NiAs-type PtSn (space group P6$_{3}$/mmc, No. 194)
functional: BLYP
lattice constant a: 4.277 Å
c lattice constant: 5.622 Å
experiment: a = 4.108, c = 5.45 Å (diffraction)

CsVO3 (space group Pbcm)
functional: DFT-LDA
lattice constant a: 5.200 Å
unit-cell parameter b: 11.851 Å
c lattice constant: 5.701 Å
experiment: a = 5.393, b = 12.249, c = 5.786 Å (diffraction, on the paper's own axes)

HoVO4 (space group I41/amd)
functional: AM05
lattice constant a: 7.095 Å
c lattice constant: 6.215 Å
experiment: a = 7.123, c = 6.289 Å (zircon, powder XRD)

Cs2AgVS4 (space group Fddd)
functional: DFT-LDA
lattice constant a: 5.631 Å
unit-cell parameter b: 13.669 Å
c lattice constant: 23.246 Å
experiment: a = 5.846, b = 13.943, c = 24.241 Å (diffraction, on the paper's own axes)